DFT results

Compound & Space group & Case & Method & V/N [Å3/atom] & measured \\
\hline
CdMg3O4 & Pmm2 & - & DFT (PBEsol) & 12 & - \\
MoAl2Sr2BaO9 & P-3m1 & - & rMS-RPBEl & 12 & - \\
geikielite (MgTiO3) & R-3 & - & PET-OMat-S+D3(BJ) (machine-learned potential) & 10 & volume 10.25 Å³/atom (diffraction) \\
KLiMgO2 & C2/m & - & DFT (PBEsol) & 13 & - \\
GaY & Cmcm & - & DFT (r2SCAN) & 24 & volume 23.79 Å³/atom (diffraction) \\
Al4Te2SeS & R3m & - & r²SCAN+D3(BJ) & 27 & - \\
Au2TlSb & R-3m & - & DFT (r2SCAN) & 24 & - \\
AlP & P4_2/mnm & - & DFT (PBEsol) & 21 & - \\
CoReGe & P6_3/mmc & - & hybrid DFT (HSE06) & 13 & - \\
Zn2CdMg2Se5 & R3m & - & DFT (r2SCAN) & 25 & - \\
TiSrF6 & R-3m & biaxially strained by -1.5% in the (0001) plane & SOGGA & 13 & - \\
La2S2Te & Immm & - & DFT (PBEsol) & 35 & - \\